Calculated properties

Q: What does DFT-HSE06 give for Ge1 O6 Si1 Ti1 (space group P2)?
A: The calculated band gap is 6.05 eV.

Q: What does DFT-PBE give for ordered Mg0.75Zn0.25O (space group R-3m)?
A: The calculated band gap is 3.13 eV.

Q: What does AM05 give for Ba1 S2 (space group C2/c)?
A: The calculated band gap is 1.57 eV.
Measurements on Ba1 S2 (C2/c) find an optical gap of 2.7 eV (give or take 0.1, taken as an indirect gap, at room temperature, from a Tauc plot of transmittance, on a polycrystalline film).

Q: What does DFT (LDA) give for Ba3 O9 Sr1 Ta2 (space group P-3m1)?
A: The calculated band gap is 3.40 eV.

Q: What does HSEsol give for Pt2S3Se (space group P3m1) (on the lattice of Zr2S3Se)?
A: The calculated band gap is 1.13 eV.

Task: estimate the DFT-PBEsol result for TaMo3S8 (space group P-6m2).
Answer: calculated band gap 0.00 eV

Task: estimate the HSEsol result for S5 Ta2 (space group Pmmn).
Answer: calculated band gap 1.86 eV

Q: What does HSE06@PBE give for cubic HfO2 (space group Fm-3m)?
A: The calculated band gap is 5.64 eV.
In the lab, HfO2 (amorphous) shows a band gap of 5.7 eV (electron energy loss spectroscopy).